Sc3ZrSn2 (space group P-4m2), Hf substituting for Zr, 1 in 4; HSE06; density of states within about 0.4 eV of the Fermi level: 0.549 states/eV per atom
PdTa₈ (space group I4/mmm, no. 139); HSE06; density of states within about 0.4 eV of the Fermi level: 0.651 states/eV per atom
NiCo₃Mn₄ (100) (space group I4/mmm, no. 139), 8.0 Å thick film; HSE12 (remark: doubtful: it includes the strain energy of another functional's geometry); surface energy: 1.16 J/m²
CoMgF₄ (space group Cmmm, no. 65), O_F (next to 1 Co and 2 Mg), biaxial ε∥ = +1% on (001) ≡ {001}_tet, 12.5% O; WC; computed gap between filled and empty levels: 0.148 eV
VRbN₂ (space group I4̄2d, no. 122); optB86b-vdW; computed band gap: 0.65 eV
ScBaNaSi₂O₇ (space group P2₁/m, no. 11); MN12-SX; computed widest gap near the Fermi level: 5.835 eV; computed gap between filled and empty levels: 5.835 eV
UPTe (100) (space group I4/mmm, no. 139), 4.0 Å thick film; PBEsol; magnetic moment: 0.79 μB per atom
LaYBi (space group P4/nmm), (100) surface, 11.5 Å film; BEEF-vdW; density of states within about 0.2 eV of the Fermi level: 1.418 states/eV per atom
SrRhNiGa2 (space group I-4m2); PBEsol (remark: without LO-TO splitting); highest zone-center phonon: 264 cm⁻¹
Ni₄La₂MgGe₃ (space group P4̄m2, no. 115), Geᵢ[0], vs. pure elements, 30 atoms/cell; r2SCAN (remark: doubtful: a label or description may not fit the structure that was computed); formation energy: 1.07 eV
SrAlVO5 (space group C2/c), neutral O vacancy (3-fold site), 32-atom cell; GAM; net spin moment of the cell: 2 μB; largest spin moment on one atom: 0.962 μB
delafossite PdCoO2 (space group R-3m), Sc substituting for Co, 1 in 7; PBEsol+DMFT; largest lasting moment of a d shell in the paramagnet: 0.083 μB; largest instantaneous moment of a d shell: 1.043 μB
Ti (space group P6/mmm, no. 191), Ag_Ti (14-fold site), sublattice concentration 1/36; r2SCAN; lattice constant a: 4.569 Å; lattice constant c: 2.813 Å; mean distance from the doped site to its 14 nearest neighbours: 2.981 Å; change in volume per atom: -0.375 %
Au₂PdTi (space group Pmmn, no. 59); r2SCAN; volume: 16.2 Å³ per atom
ZnCdSeTe (space group R3m, no. 160), Cdᵢ[0], 28-atom simulation cell; GW (G₀W₀@r2SCAN); computed widest gap near the Fermi level: 1.510 eV; computed gap between filled and empty levels: 1.510 eV
Ti3WCu2 (space group P4/mmm), Pd substituting for Cu, 25% Pd; r2SCAN+SOC; density of states within about 0.4 eV of the Fermi level: 1.035 states/eV per atom
Hf₄Ca₃SrO₁₂ (space group Pm, no. 6), Sb_Ca (site 2 of 3), sublattice concentration 1/6; PBEsol; substitution energy: 6.17 eV
Ni₃Ti₅ (110) (space group P4/mmm, no. 123), 4.2 Å thick film; r2SCAN; mean distance to the nearest neighbour: 2.341 Å; distance between the film's outermost nuclei: 2.281 Å; shortest distance between two atoms: 2.331 Å
Ga₃Co₄Ta (100) (space group I4/mmm, no. 139), 8.2 Å thick film; HISS; computed band gap: 0.00 eV
Ru₃Cr (space group P6̄m2, no. 187); r2SCAN; density of states within about 0.4 eV of the Fermi level: 1.009 states/eV per atom
Al₃GaCo₄ (space group Pmmm, no. 47), Vac_Al[0] (site 1 of 2), 32-atom simulation cell; r2SCAN; density of states within about 0.4 eV of the Fermi level: 0.325 states/eV per atom
Sc₄SiPS₂ (100) (space group I4̄m2, no. 119), 5.2 Å thick film; MACE-MPA-0 (machine-learned potential); surface energy: 0.71 J/m²
CuAgNiCo₅ (space group P2, no. 3), Vac_Ni[0], 32-atom simulation cell; r2SCAN+rVV10; density of states within about 0.4 eV of the Fermi level: 0.808 states/eV per atom; spin polarisation near the Fermi level: -67.13 %; net spin moment of the cell: 40.54 μB; largest spin moment on one atom: 2.073 μB
LuYCl₂Br₄ (space group C2, no. 5); rev-vdW-DF2; computed band gap: 3.74 eV
Pd₂CoGe₇Sb (space group P1, no. 1); PET-OMat-S (machine-learned potential); highest zone-centre vibration of the computed cell: 281.0 cm⁻¹
GePbC (112̄0) (space group P3̄m1, no. 164), 7.7 Å thick film; PBEsol; computed band gap: 0.00 eV
PbBaI, Vac_I[0] in a sheet, 24-atom simulation cell; r2SCAN (remark: doubtful); work function: 3.72 eV
InLi₂NaF₆ (space group R3, no. 146), Zn_Li (site 1 of 2), sublattice concentration 1/8; HSE06; substitution energy: 4.40 eV
V₂NiCuO₇ (space group Cc, no. 9); HSE06; hole mass (harmonic mean over directions): 1.958 m_e; largest spin moment on one atom: 1.737 μB; energy of mixing from Cu2V2O7 and Ni2V2O7 in the C2/c structure: 1.478 meV/atom
ZnCd₂MgTe₄ (space group R3m, no. 160); r2SCAN+rVV10; computed widest gap near the Fermi level: 1.463 eV; computed gap between filled and empty levels: 1.463 eV
YNiIn (space group P-62m), (10-10) surface, 19.1 Å film; r2SCAN; mean distance to the nearest neighbour: 2.749 Å; distance between the film's outermost nuclei: 17.59 Å; shortest distance between two atoms: 2.647 Å
W₂ZnLa₂Ba₂O₁₂ (space group R3̄, no. 148); HSEsol; computed widest gap near the Fermi level: 4.699 eV; computed gap between filled and empty levels: 4.699 eV; vs measured: band gap 3.75 eV (powder, diffuse reflectance)